Computed values

| formula | symmetry | case | method | remark | result | measured |
|---|---|---|---|---|---|---|
| Ba2FeCu3Ga10 | Cm | at 2.5 GPa | DFT (LDA) | - | density of states within about 0.4 eV of the Fermi level 0.385 states/eV per atom | - |
| Li9Zn2 intermetallic | C2/m, monoclinic | - | vdW-DF-cx | - | density of states within about 0.4 eV of the Fermi level 0.400 states/eV per atom | - |
| Ba5Sr3Ca2Zn2 intermetallic | Imm2, orthorhombic | - | r2SCAN+SOC | - | density of states within about 0.4 eV of the Fermi level 1.194 states/eV per atom | - |
| uranium antimonide (USb2) | P4/nmm, tetragonal | - | vdW-DF-cx+SOC | - | density of states within about 0.4 eV of the Fermi level 1.738 states/eV per atom | - |
| L10 NiFe | P4/mmm, tetragonal | - | GAM | not the ground state | density of states within about 0.4 eV of the Fermi level 1.268 states/eV per atom; largest spin moment on one atom 3.074 μB; magnetocrystalline anisotropy (positive for an easy axis) 0.065 meV/atom; magnetocrystalline anisotropy per volume (positive for an easy axis) 0.893 MJ/m³; orbital moment of the most magnetic element 0.104 μB | NiFe (L1_0, P4/mmm): magnetic anisotropy constant 1.3 MJ/m³ (uniaxial Ku, partially ordered, order parameter 0.4); NiFe (alloy, Fm-3m): ordered moment 2.6 μB (for Fe, neutron diffuse scattering) |
| VAg5 intermetallic | P2/m, monoclinic | - | DFT-r2SCAN | - | density of states within about 0.4 eV of the Fermi level 0.461 states/eV per atom; largest spin moment on one atom 2.759 μB | - |
| Zr4Ti4CuAg3 intermetallic | Cm, monoclinic | - | DFT (LDA) | - | density of states within about 0.4 eV of the Fermi level 0.898 states/eV per atom | - |
| MnFe11Co4Pd2Ni2 | I4mm, tetragonal | - | BEEF-vdW | - | density of states within about 0.4 eV of the Fermi level 0.944 states/eV per atom; spin polarisation near the Fermi level -35.27 %; largest spin moment on one atom 2.891 μB | - |
| Nb12MoW3 | I4/mmm | +1% biaxial strain in the (001) plane, other dimensions held | DFT-PBEsol | - | density of states within about 0.4 eV of the Fermi level 1.112 states/eV per atom; energy relative to the unstrained cell 4.090 meV/atom; mean in-plane stress, positive in tension 4.516 GPa | - |
| TaMn2In intermetallic | P4/mmm, tetragonal | AFM, alternating (110) planes | DFT-r2SCAN | - | density of states within about 0.4 eV of the Fermi level 0.830 states/eV per atom; largest spin moment on one atom 3.270 μB; energy relative to the ferromagnetic start 289.7 meV per Mn atom | - |
| MoIr intermetallic | Pnma, orthorhombic | uniaxial [001] strain of -3%, laterally clamped | DFT-PBEsol | - | density of states within about 0.4 eV of the Fermi level 0.736 states/eV per atom; energy relative to the unstrained cell 26.02 meV/atom; uniaxial stress, positive in tension -19.25 GPa | - |
| manganese palladium bismuth antimonide (Mn2Pd12BiSb) | I4/mmm, tetragonal | spin polarization neglected | MS0 | - | density of states within about 0.4 eV of the Fermi level 1.003 states/eV per atom | - |